Calculated properties

rev-vdW-DF2 predicts that monoclinic SnPt2MoSe8 (P2/m) has a cell volume per atom of 22.3 Å3/atom.

hybrid DFT (HSE06) predicts that monoclinic La4GeAsTe2 (P2/m) (ε_biax = +1% in the (010) plane) has a DOS within ~0.2 eV of E_F of 0.289 states/eV per atom, an elastic strain energy of 2.379 meV atom⁻¹ and an average in-plane stress (tensile positive) of 1.141 GPa.

LC-ωPBE predicts that monoclinic Cu2HgSiSSe3 (Cm) has a theoretical E_g^dir of 5.585 eV and a median ħω of optical transitions of 10.23 eV.

DFT-PBEsol predicts that monoclinic TaV3Co4Ge4 (Pm) has a cell volume per atom of 12.8 Å3/atom.

DFT (r2SCAN) predicts that monoclinic Mn2SiGe (P2_1) (ε_biax = +1.6% in the (001) plane) (remark: doubtful) has an elastic strain energy of 5.961 meV atom⁻¹ and an average in-plane stress (tensile positive) of 4.525 GPa.

HSE06+D3 predicts that monoclinic C14H24Si2 (C2/m) has an a-axis lattice constant of 13.92 Å, a lattice constant b of 10.51 Å, a mass density of 1.057 g/cm^3, a nearest-neighbor distance averaged over all atoms of 1.133 Å and a cell angle beta (conventional cell) of 107.1 degrees. When C14H24Si2 (C2/m) is measured, a = 14.083, b = 10.649, c = 5.723 Å (single crystal, 173 K, single-crystal X-ray diffraction, on the paper's own axes).

DFT (r2SCAN) gives Ca3In2O6 (I4/mmm) (on the lattice of Sr3In2O6) a lowest photon energy hν with α ≥ 10 μm⁻¹ of 3.893 eV, a R(589 nm) of 13.16 %, an index of refraction n for 589 nm light of 2.138, an extinction coefficient at 589 nm of 0.003, an index of refraction n for 193 nm light of 2.150 and an extinction coefficient at 193 nm of 1.058.

r2SCAN+D3(BJ) predicts that monoclinic SrSc2O4 (C2/m) has a m_e* of 1.86 m₀.

PET-OMat-S (machine-learned potential) gives hexagonal Y2NiGe3 (P6/mmm) (ε_biax = -3% in the (11-20) plane) an elastic strain energy of 20.48 meV atom⁻¹ and an average in-plane stress (tensile positive) of -5.750 GPa.

PET-MAD-S 1.6 (machine-learned potential) predicts that triclinic CdSnGePAs (P1) has a cell volume per atom of 24.1 Å3/atom.

MACE-MPA-0 (machine-learned potential) gives tetragonal Hf3Si (I-4) a cell volume per atom of 19.7 Å3/atom.

PBEsol+SOC predicts that tetragonal MnRu2PtNi4 (P4/mmm) (in the MnCo2PtNi4 lattice) has a DOS within ~0.2 eV of E_F of 1.355 states/eV per atom, a largest on-site spin moment of 2.145 Bohr magnetons and a maximum on-site orbital magnetic moment (absolute value) of 0.034 Bohr magnetons.

hybrid DFT (HSE06) predicts that tetragonal LaPtPb2Si (I4mm) (-1.2% [110] uniaxial strain) has a DOS within ~0.2 eV of E_F of 0.258 states/eV per atom.

DFT-PBEsol gives HfPd2In (P4/mmm) (+0.8% biaxial strain in the (001) plane) a DOS within ~0.2 eV of E_F of 0.524 states/eV per atom, an average electron speed at the Fermi level of 3.921 10⁵ m/s, an elastic strain energy of 1.387 meV atom⁻¹ and an average in-plane stress (tensile positive) of 1.507 GPa.

DD-RSH-CAM gives CdSnSSe (P63mc) a theoretical bandgap of 1.06 eV.

MACE-MPA-0+D3(BJ) (machine-learned potential) predicts that monoclinic NbOBr2 (C2/m) has a cell volume per atom of 22.6 Å3/atom.